First-principles data

* SnSiC (space group P-3m1): SOGGA calculated energy gap 0.00 eV
* Zr<sub>3</sub>Sc<sub>3</sub>Ru<sub>2</sub>Pd<sub>4</sub> (space group I4/mmm): SevenNet-l3i5 (machine-learned potential) (remark: without LO-TO splitting) highest Γ-point phonon frequency 233 1/cm
* SnZnSe<sub>2</sub> (space group P6<sub>3</sub>mc): rVV10 minimum optical phonon frequency ω<sub>min</sub> at the Γ point (imaginary modes negative) 20.71 1/cm
* 2-manganese tetraphosphide, (010) biaxial strain, ε = -2%: DFT (r2SCAN) average volume per atom 14.0 Å^3/atom [measured: unstrained MnP4 (P-1): volume = 14.61 Å³/atom (diffraction)]
* W<sub>3</sub>Mo<sub>2</sub>C<sub>5</sub> (space group P-6m2): r2SCAN-L DOS within ~0.2 eV of E<sub>F</sub> 0.173 states/eV per atom
* IrPSe (space group Pmn2<sub>1</sub>): HSEsol calculated energy gap 1.50 eV
* CsTlHfF<sub>6</sub> (space group P312): vdW-DF3-opt2 formation enthalpy -3.28 eV per atom
* HgPbSe2 (space group Cm), at 4 GPa: hybrid DFT (HSE06) calculated E<sub>g</sub> (direct) 1.466 eV
* CaFe2Al3 (space group P4/mmm): SevenNet-0 (machine-learned potential) shear modulus (VRH average) 42.94 GPa, Young's modulus (Voigt–Reuss–Hill average) 111.5 GPa, elastic constant C<sub>11</sub> 117.5 GPa, elastic constant C<sub>12</sub> 66.78 GPa, elastic constant C<sub>13</sub> 83.18 GPa, elastic constant C<sub>33</sub> 142.5 GPa
* CaInSn<sub>4</sub> (space group C2/m): HISS (remark: doubtful: it relaxed to a cell whose proportions differ from the given one's by over 8%) DOS within ~0.4 eV of E<sub>F</sub> 0.348 states/eV per atom
* TiNb<sub>2</sub>Fe<sub>2</sub>Pd (space group I4mm): MS2 (remark: doubtful: it includes the strain energy of another functional's geometry) formation enthalpy -0.26 eV per atom
* CsCl-type ruthenium aluminide, (110) biaxial strain, ε = -0.5%: PET-MAD-S 1.6 (machine-learned potential) strain energy 0.812 meV atom⁻¹, mean biaxial stress (tension positive) -1.999 GPa